- chalcopyrite CuGaS2 (I-42d): LAK G (polycrystalline average) 41.1 GPa, orientation-averaged Young's modulus 105 GPa, aggregate Poisson's ratio 0.281, single-crystal elastic constant C11 116 GPa, single-crystal elastic constant C12 60.3 GPa, single-crystal elastic constant C13 63.8 GPa
- CsCl-type CoAl: PBE G (polycrystalline average) 119 GPa, orientation-averaged Young's modulus 292 GPa, aggregate Poisson's ratio 0.230, single-crystal elastic constant C11 302 GPa, single-crystal elastic constant C12 120 GPa, single-crystal elastic constant C13 120 GPa; vs experiment: Young's modulus 294 GPa (B2)
- B1 Fe1 O4 Pb1 (Pnma): vdW-DF-cx G (polycrystalline average) 40.3 GPa, orientation-averaged Young's modulus 103 GPa, aggregate Poisson's ratio 0.282, single-crystal elastic constant C11 81.6 GPa, single-crystal elastic constant C12 41.8 GPa, single-crystal elastic constant C13 68.2 GPa
- B2 YMg (Pm-3m): RPBE G (polycrystalline average) 21.2 GPa, orientation-averaged Young's modulus 54.0 GPa, aggregate Poisson's ratio 0.275, single-crystal elastic constant C11 51.7 GPa, single-crystal elastic constant C12 34.2 GPa, single-crystal elastic constant C13 34.2 GPa; vs experiment: shear modulus 26.8 GPa (Voigt average from measured stiffnesses), C11 53.3 GPa, C12 36.4 GPa
- Ga5 Gd3 O12 (Ia-3d): PBEsol G (polycrystalline average) 80.5 GPa, orientation-averaged Young's modulus 208 GPa, aggregate Poisson's ratio 0.292, single-crystal elastic constant C11 269 GPa, single-crystal elastic constant C12 116 GPa, single-crystal elastic constant C13 116 GPa; vs experiment: shear modulus 88.3 GPa (garnet, 298 K, Hill average of single-crystal stiffnesses), Young's modulus 226.2 GPa (garnet, 298 K, Hill average of single-crystal stiffnesses), Poisson's ratio 0.28 (garnet, single crystal), C11 285.7 GPa (garnet, single crystal, 293 K, sample labelled [100]), C12 116.01 GPa (garnet, single crystal, 293 K)
- Cr3Si-type V3Ge: vdW-DF-cx G (polycrystalline average) 47.7 GPa, orientation-averaged Young's modulus 133 GPa, aggregate Poisson's ratio 0.389, single-crystal elastic constant C11 253 GPa, single-crystal elastic constant C12 173 GPa, single-crystal elastic constant C13 173 GPa; vs experiment: C11 297 GPa, C12 113.3 GPa (A15, single crystal, 77 K)
- rock-salt ZrN: BLYP G (polycrystalline average) 136 GPa, orientation-averaged Young's modulus 341 GPa, aggregate Poisson's ratio 0.255, single-crystal elastic constant C11 471 GPa, single-crystal elastic constant C12 112 GPa, single-crystal elastic constant C13 112 GPa; vs experiment: shear modulus 160 GPa, Young's modulus 510 GPa (fcc), Poisson's ratio 0.25, C11 471 GPa (rock salt), C12 88 GPa (295 K, neutron scattering)
- barite-type BaCrO4: optB88-vdW G (polycrystalline average) 13.7 GPa, orientation-averaged Young's modulus 37.8 GPa, aggregate Poisson's ratio 0.385, single-crystal elastic constant C11 92.3 GPa, single-crystal elastic constant C12 49.7 GPa, single-crystal elastic constant C13 38.8 GPa
- Cr3C2 (Pnma): PBE+D3 G (polycrystalline average) 184 GPa, orientation-averaged Young's modulus 467 GPa, aggregate Poisson's ratio 0.271, single-crystal elastic constant C11 521 GPa, single-crystal elastic constant C12 233 GPa, single-crystal elastic constant C13 242 GPa; vs experiment: shear modulus 182 GPa (polycrystal, ultrasonic interferometry), Young's modulus 370 GPa (orthorhombic), Poisson's ratio 0.28
- Ti2SnC MAX phase: revPBE G (polycrystalline average) 88.6 GPa, orientation-averaged Young's modulus 216 GPa, aggregate Poisson's ratio 0.221, single-crystal elastic constant C11 251 GPa, single-crystal elastic constant C12 78.4 GPa, single-crystal elastic constant C13 64.7 GPa; vs experiment: shear modulus 83.9 GPa, Young's modulus 207.4 GPa, Poisson's ratio 0.24
- rock-salt CaSe: SCAN G (polycrystalline average) 36.4 GPa, orientation-averaged Young's modulus 88.7 GPa, aggregate Poisson's ratio 0.220, single-crystal elastic constant C11 118 GPa, single-crystal elastic constant C12 20.1 GPa, single-crystal elastic constant C13 20.1 GPa
- Mn1 O4 V2 (Fd-3m): LDA G (polycrystalline average) 18.9 GPa, orientation-averaged Young's modulus 55.2 GPa, aggregate Poisson's ratio 0.457
- hcp Hf (P63/mmc): r2SCANh G (polycrystalline average) 70.2 GPa, orientation-averaged Young's modulus 174 GPa, aggregate Poisson's ratio 0.241, single-crystal elastic constant C11 204 GPa, single-crystal elastic constant C12 68.9 GPa, single-crystal elastic constant C13 62.9 GPa; vs experiment: shear modulus 56 GPa (hcp), Young's modulus 141 GPa (97.0 wt% Hf, 2.8 wt% Zr), Poisson's ratio 0.3 (hcp), C11 189.1 GPa (hcp, single crystal, 73 K, contains 4.1 mass% Zr), C12 77.2 GPa (hcp, single crystal, 298 K, contains 4.1 mass% Zr), C13 66 GPa
- zinc-blende AlP (F-43m): revTPSS G (polycrystalline average) 47.2 GPa, orientation-averaged Young's modulus 120 GPa, aggregate Poisson's ratio 0.269, single-crystal elastic constant C11 129 GPa, single-crystal elastic constant C12 65.5 GPa, single-crystal elastic constant C13 65.5 GPa
- tetragonal BaMoO4: HSEsol G (polycrystalline average) 27.1 GPa, orientation-averaged Young's modulus 71.4 GPa, aggregate Poisson's ratio 0.320, single-crystal elastic constant C11 103 GPa, single-crystal elastic constant C12 59.5 GPa, single-crystal elastic constant C13 46.6 GPa
- β′-CuZn: vdW-DF-cx G (polycrystalline average) 35.1 GPa, orientation-averaged Young's modulus 96.7 GPa, aggregate Poisson's ratio 0.378, single-crystal elastic constant C11 139 GPa, single-crystal elastic constant C12 128 GPa, single-crystal elastic constant C13 128 GPa; vs experiment: shear modulus 36.9 GPa (298 K, Hill average of single-crystal elastic constants, ultrasonic), Poisson's ratio 0.356 (298 K, adiabatic, Hill average of single-crystal elastic constants, ultrasonic), C11 129.1 GPa (single crystal), C12 109.7 GPa (single crystal); CuZn (bcc): Young's modulus 98.067 GPa (polycrystal)